Calculated properties

We ran r²SCAN on AgAuGa2Se4 in Fmm2, no. 42 and found that its E − E(I-4 ordering) is 31.33 meV per atom.

When Cr3Pt12Al in P4/mmm, no. 123 is calculated with PET-OMat-S (machine-learned potential), the bulk elastic modulus is 204 GPa.

We ran PBEsol on SrAg2SiO3Se in P1, no. 1 (remark: doubtful: it relaxed to a cell whose proportions differ from the given one's by over 8%) and found that its calculated band gap is 1.00 eV.

We ran BEEF-vdW on scandium(III) selenide in Fddd, no. 70 (remark: doubtful) and found that its effective mass of electrons is 0.47 m_e.

We ran rev-vdW-DF2 on NaCaTlGe in F-43m and found that its bulk elastic modulus is 34 GPa.

When Pb2Cd4Se3Te3 in Cm, no. 8 (P = 1.5 GPa) is calculated with PBEsol, the harmonic mean of the directional hole effective masses is 0.645 m_e.

We ran LAK on Zr3B4 in Immm, no. 71 and found that its calculated band gap is 0.00 eV.

When Mn3Co4Pt in P-4m2, no. 115 is calculated with MN15-L (remark: doubtful), the magnetization M is 0.35 μB/atom.

We ran HSE06 on AuCu3-type uranium trialuminide (+2.25% [001] uniaxial strain, lateral dimensions fixed) (remark: not the ground state) and found that its calculated band gap is 0.00 eV. In the lab, unstrained UAl3 (Pm-3m) shows a band gap of 0 eV (a metal, no gap).

We ran optPBE-vdW on Fe3Co2Ga3 in R3m, no. 160 (P = 3 GPa) and found that its magnetization M is 0.55 μB/atom.

When ordered GaTe0.25S0.75 in P1, no. 1 is calculated with MN12-SX, the calculated band gap is 1.87 eV.

We ran rev-vdW-DF2 on TiMo2S2Se4 in P3m1, no. 156 (ε_[1-100] = -3%, uniaxial) and found that its DOS within ~0.2 eV of EF is 0.253 states/eV per atom, its ΔE vs. the undeformed cell is 9.156 meV per atom and its σ_uniaxial (tensile > 0) is -4.756 GPa.